Within LDA, Al2Se4Zn in I-42m is found to have a V/N of 23 Å3/atom. In the lab, Al2Se4Zn (I-4) shows a volume of 23.58 Å³/atom (diffraction). Within r²SCAN+SOC, MgTi4InN2 in P-6m2 is found to have a DOS within ~0.2 eV of E_F of 0.558 states/eV per atom. Within MS2, AlRuSc2 in Fm-3m is found to have an E_f of -0.5 eV per atom. Ruddlesden–Popper O10Sr4Ti3 (-0.8% equibiaxial strain in (110)) was studied in r²SCAN (remark: without LO-TO splitting), where its highest Γ-point phonon frequency equals 760 cm-1. Within DD-r²SCANH, CsGaSe2 in C2/c is found to have a computed energy gap of 4.5 eV. PtS in P42/m (+1.5% equibiaxial strain in (001)) was studied in HISS+SOC, where its computed smallest direct gap equals 1.814 eV, its E_strained − E_unstrained equals 6.573 meV per atom and its mean in-plane stress σ_∥ (positive = tensile) equals 4.070 GPa. Experiment gives unstrained PtS (tetragonal, B17, P42/mmc) an optical gap of 0.8 eV (polycrystal). Within OFR2, AsBaO6Sb in P312 is found to have a computed energy gap of 3.2 eV. CFeMgNi2 in P4/mmm (uniaxial strain ∥ [100]: -1.5%, transverse dimensions constant) was studied in MACE-MPA-0 (machine-learned potential), where its E_strained − E_unstrained equals 2.270 meV per atom and its uniaxial tensile stress (negative in compression) equals -4.470 GPa.